Simulation summary

Formula  Space group  Case  Functional  Remark  V/N [Å^3/atom]  experiment
ordered Sn₁.₂₅Si₀.₇₅Pb  P3m1, no. 156  -  PBEsol  -  32.6  -
Ti₃Nb₂VGeSi₂  Amm2, no. 38  -  PET-MAD-S 1.6 (machine-learned potential)  -  15.7  -
ZrPo  P6₃/mmc, no. 194  +1.5% uniaxial strain along [1-100]  PBEsol+SOC  -  25.3  unstrained ZrPo (P63/mmc): volume = 24.30 Å³/atom (diffraction)
PbMnWO6  P312  -  BEEF-vdW  -  14.0  -
BaSrAl4Se4Te4  C222  -  PBEsol  -  30.5  -
CsGeO₆Cl  P312, no. 149  -  HSE06  -  14.6  -
Cu₂CdGeSe₂Te₂  C2, no. 5  -2.4% biaxial strain in the (010) plane  r2SCAN  -  25.3  -
Zr₂Sn intermetallic  I4/mcm, no. 140  -  PET-MAD-S 1.6 (machine-learned potential)  -  23.0  -
C2H8N4O3  P21/c  at 0.5 GPa  PET-OMat-S+D3(BJ) (machine-learned potential)  -  8.2  C2H8N4O3 (P21/c) at ambient pressure: volume = 8.65 Å³/atom (293 K, diffraction)
Ni₇Ge₂Si₂  P3m1, no. 156  at 6 GPa  r2SCAN  -  11.4  -
Ga₃Al₂N₄Sb  Cm, no. 8  -  PBEsol  -  13.3  -
manganese cobalt gallium sulfide (Mn₂Co₃GaS₈)  R3̄m, no. 166  -  r2SCAN  not the ground state  16.8  -